## YBiTeSe [R3m]
DFT-LDA results
D(E) averaged from about 0.2 eV below to about 0.2 eV above E<sub>F</sub>: 0.518 states/eV per atom
mean Fermi speed: 4.737 10⁵ m/s

## FeCoB<sub>2</sub> [P2<sub>1</sub>/m], (100)-plane biaxial strain: -3%, cell clamped out of plane
DFT (PBEsol) results
D(E) averaged from about 0.2 eV below to about 0.2 eV above E<sub>F</sub>: 0.637 states/eV per atom
spin polarization P close to the Fermi level: -64.71 %
maximum atom-resolved spin moment: 0.901 μ_B
strain energy E<sub>s</sub>: 33.66 meV atom⁻¹
direction-averaged in-plane stress σ<sub>ip</sub> (positive for tension): -25.30 GPa

## Ga3NAs2 [P3m1]
revPBE results
D(E) averaged from about 0.2 eV below to about 0.2 eV above E<sub>F</sub>: 0.102 states/eV per atom

## Hg<sub>2</sub>BiBr [P3m1]
SCAN results
D(E) averaged from about 0.2 eV below to about 0.2 eV above E<sub>F</sub>: 0.392 states/eV per atom
mean Fermi speed: 6.170 10⁵ m/s

## CuAgB<sub>2</sub>C<sub>2</sub> [P-3m1]
DFT-LDA results
D(E) averaged from about 0.2 eV below to about 0.2 eV above E<sub>F</sub>: 0.174 states/eV per atom

## CuBiS<sub>2</sub> [P3m1]
DFT (r2SCAN) results
D(E) averaged from about 0.2 eV below to about 0.2 eV above E<sub>F</sub>: 0.521 states/eV per atom
mean Fermi speed: 3.480 10⁵ m/s

## Si<sub>2</sub>CSn [R3m], at 8 GPa
DFT-LDA results
D(E) averaged from about 0.2 eV below to about 0.2 eV above E<sub>F</sub>: 0.248 states/eV per atom
mean Fermi speed: 10.32 10⁵ m/s

## alpha-titanium [P6<sub>3</sub>/mmc]
PBE+SOC results
D(E) averaged from about 0.2 eV below to about 0.2 eV above E<sub>F</sub>: 1.100 states/eV per atom
mean Fermi speed: 2.676 10⁵ m/s

## WAsI [P-6m2], in the WPI lattice
DFT-LDA results
D(E) averaged from about 0.2 eV below to about 0.2 eV above E<sub>F</sub>: 0.633 states/eV per atom

## ordered NiSi<sub>0.25</sub>Ge<sub>0.75</sub> [Pm], biaxial ε<sub>∥</sub> = -1.6%, (100) plane
DFT (PBEsol) results
D(E) averaged from about 0.2 eV below to about 0.2 eV above E<sub>F</sub>: 0.282 states/eV per atom
strain energy E<sub>s</sub>: 3.389 meV atom⁻¹
direction-averaged in-plane stress σ<sub>ip</sub> (positive for tension): -2.546 GPa

## NiCo2SiGe [P-6m2], +3% biaxial strain in the (0001) plane, other dimensions held
DFT (PBE) results
D(E) averaged from about 0.2 eV below to about 0.2 eV above E<sub>F</sub>: 1.048 states/eV per atom
strain energy E<sub>s</sub>: 29.72 meV atom⁻¹
direction-averaged in-plane stress σ<sub>ip</sub> (positive for tension): 11.77 GPa

## CaCo<sub>2</sub>P<sub>2</sub> [I4/mmm]
DFT (PBE) results
D(E) averaged from about 0.2 eV below to about 0.2 eV above E<sub>F</sub>: 0.540 states/eV per atom
spin polarization P close to the Fermi level: 28.38 %
maximum atom-resolved spin moment: 0.524 μ_B
experiment: ordered moment = 0.32 μB (for Co, by neutron diffraction, on a powder)

## AlCu [P-6m2], +1% strain applied along the [1-100] axis
DFT-LDA results
D(E) averaged from about 0.2 eV below to about 0.2 eV above E<sub>F</sub>: 0.228 states/eV per atom
mean Fermi speed: 8.226 10⁵ m/s
strain energy E<sub>s</sub>: 0.451 meV atom⁻¹

## CuO (copper monoxide) [P4<sub>2</sub>/mmc]
PBE+U results
D(E) averaged from about 0.2 eV below to about 0.2 eV above E<sub>F</sub>: 0.497 states/eV per atom
mean Fermi speed: 3.438 10⁵ m/s

## TaSi<sub>2</sub> (tantalum disilicide) [I4/mmm]
DFT (PBE) results
D(E) averaged from about 0.2 eV below to about 0.2 eV above E<sub>F</sub>: 0.281 states/eV per atom
mean Fermi speed: 7.581 10⁵ m/s

## PdAuSn<sub>8</sub> [C222], +0.8% strain applied along the [010] axis
DFT (PBEsol) results
remark: doubtful
D(E) averaged from about 0.2 eV below to about 0.2 eV above E<sub>F</sub>: 0.430 states/eV per atom
strain energy E<sub>s</sub>: 0.178 meV atom⁻¹

## Nd<sub>2</sub>CuO<sub>4</sub> (neodymium copper oxide) [I4/mmm]
DFT (PBEsol) results
D(E) averaged from about 0.2 eV below to about 0.2 eV above E<sub>F</sub>: 1.673 states/eV per atom
spin polarization P close to the Fermi level: 95.52 %
maximum atom-resolved spin moment: 2.721 μ_B
experiment: ordered moment = 1.3 μB (for Nd, 0.4 K, neutron diffraction)

## NbMo<sub>2</sub>S<sub>3</sub>Se<sub>3</sub> [P3m1], biaxial ε<sub>∥</sub> = +1.5%, (0001) plane
GFN1-xTB (tight binding) results
remark: doubtful: it relaxed to a cell whose proportions differ from the given one's by over 8%
D(E) averaged from about 0.2 eV below to about 0.2 eV above E<sub>F</sub>: 0.578 states/eV per atom
strain energy E<sub>s</sub>: 4.044 meV atom⁻¹
direction-averaged in-plane stress σ<sub>ip</sub> (positive for tension): 2.255 GPa

## CaMg2 [I4/mmm]
LAK results
D(E) averaged from about 0.2 eV below to about 0.2 eV above E<sub>F</sub>: 0.446 states/eV per atom

## GeSi<sub>3</sub>C<sub>3</sub>Sn [P3m1], biaxial ε<sub>∥</sub> = +1.2%, (11-20) plane
DFT (PBE) results
D(E) averaged from about 0.2 eV below to about 0.2 eV above E<sub>F</sub>: 0.150 states/eV per atom
strain energy E<sub>s</sub>: 3.784 meV atom⁻¹
direction-averaged in-plane stress σ<sub>ip</sub> (positive for tension): 3.565 GPa

## B<sub>2</sub>NP [P3m1]
DFT (r2SCAN) results
D(E) averaged from about 0.2 eV below to about 0.2 eV above E<sub>F</sub>: 0.330 states/eV per atom

## CoAuSn8 [C222], -3% uniaxial strain along [100], other dimensions held
LDA (VWN) results
D(E) averaged from about 0.2 eV below to about 0.2 eV above E<sub>F</sub>: 0.389 states/eV per atom

## Zr2Te3 [R-3], +0.5% uniaxial strain along [0001]
DFT (PBEsol) results
D(E) averaged from about 0.2 eV below to about 0.2 eV above E<sub>F</sub>: 0.473 states/eV per atom
strain energy E<sub>s</sub>: 0.064 meV atom⁻¹
axial stress under uniaxial loading (tensile positive): 0.305 GPa

## Ti2S3Te [P3m1]
DFT (r2SCAN) results
D(E) averaged from about 0.2 eV below to about 0.2 eV above E<sub>F</sub>: 0.550 states/eV per atom